[r²SCAN] IrMg2Zn2 [C2/c, no. 15]: unit-cell edge length a = 9.695 Å, b = 4.847 Å, unit cell dimension c = 7.049 Å, calculated density = 7.952 g/cm^3, mean nearest-neighbor separation = 2.648 Å, conventional unit cell angle β = 110.4 degrees
[r²SCAN] La2RhSi3 [P6/mmm, no. 191]: unit-cell edge length a = 8.293 Å, unit cell dimension c = 4.371 Å
[r²SCAN] rock-salt InP [Fm-3m], Hf substituting for In, 25% Hf: unit-cell edge length a = 5.456 Å, doped-site bond distance d_avg, averaged over the 6 nearest neighbours = 2.728 Å
[PBEsol] Cu2MnO6Te [R3, no. 146] (remark: doubtful): unit-cell edge length a = 5.219 Å, unit cell dimension c = 13.55 Å
[PBEsol] PrRuSi2 [P21/m, no. 11]: unit-cell edge length a = 4.424 Å, b = 4.062 Å, unit cell dimension c = 8.162 Å, calculated density = 6.934 g/cm^3, mean nearest-neighbor separation = 2.505 Å, conventional unit cell angle β = 103.2 degrees; vs experiment: a = 4.471, b = 4.056, c = 8.272 Å (on the paper's own axes)
[r²SCAN] Ti2WNi [P4/mmm]: unit-cell edge length a = 3.113 Å, unit cell dimension c = 6.066 Å
[r²SCAN] Ag2PdY3 [P-3m1, no. 164]: unit-cell edge length a = 5.060 Å, unit cell dimension c = 6.214 Å
[r²SCAN] CuIn4Pd15 [P4/mmm, no. 123]: unit-cell edge length a = 3.989 Å, unit cell dimension c = 19.63 Å
[r²SCAN] Al8LaMn4 [C2/m, no. 12], substitutional lead impurity at the aluminum site (10-fold site), 1 in 16 (remark: not the ground state): unit-cell edge length a = 10.53 Å, b = 9.054 Å, unit cell dimension c = 5.282 Å, doped-site bond distance d_avg, averaged over the 10 nearest neighbours = 2.895 Å, relative variation of the volume per atom = 3.249 %
[r²SCAN] As3In7NP3 [Imm2, no. 44], substitutional gallium impurity at the indium site (site 7 of 7), 1 in 14: unit-cell edge length a = 4.133 Å, b = 4.133 Å, unit cell dimension c = 40.45 Å, doped-site bond distance d_avg, averaged over the 4 nearest neighbours = 2.391 Å, relative variation of the volume per atom = -1.661 %
[r²SCAN] As3Ga3InSb [Pm, no. 6], substitutional sulfur impurity at the arsenic site (next to 3 Ga and 1 In), 1 in 12: unit-cell edge length a = 6.815 Å, b = 4.161 Å, unit cell dimension c = 7.258 Å, doped-site bond distance d_avg, averaged over the 4 nearest neighbours = 2.585 Å, relative variation of the volume per atom = 0.065 %
[r²SCAN] B11 AuTi, substitutional palladium impurity at the gold site, 1 in 16: unit-cell edge length a = 3.320 Å, unit cell dimension c = 6.082 Å, doped-site bond distance d_avg, averaged over the 14 nearest neighbours = 2.970 Å, relative variation of the volume per atom = -0.405 %
[r²SCAN] GaMgPd2Sr [I-4m2, no. 119], substitutional zinc impurity at the gallium site, 1 in 5: unit-cell edge length a = 4.250 Å, unit cell dimension c = 11.55 Å, doped-site bond distance d_avg, averaged over the 4 nearest neighbours = 2.655 Å, relative variation of the volume per atom = -0.095 %
[r²SCAN] tetragonal AlPt3 [P4/mbm, no. 127], substitutional chromium impurity at the platinum site (site 1 of 3), 1 in 24: unit-cell edge length a = 5.488 Å, unit cell dimension c = 7.835 Å, doped-site bond distance d_avg, averaged over the 12 nearest neighbours = 2.761 Å, relative variation of the volume per atom = 0.023 %
[r²SCAN] Ni2YZn4 [I4/mmm, no. 139]: unit-cell edge length a = 6.374 Å, unit cell dimension c = 4.987 Å, calculated density = 7.670 g/cm^3, mean nearest-neighbor separation = 2.515 Å, minimum nearest-neighbour distance = 2.463 Å
[r²SCAN] F6NaRhSr [P312, no. 149], substitutional lanthanum impurity at the strontium site, 25% La: unit-cell edge length a = 5.503 Å, unit cell dimension c = 5.193 Å, doped-site bond distance d_avg, averaged over the 6 nearest neighbours = 2.353 Å, relative variation of the volume per atom = 0.436 %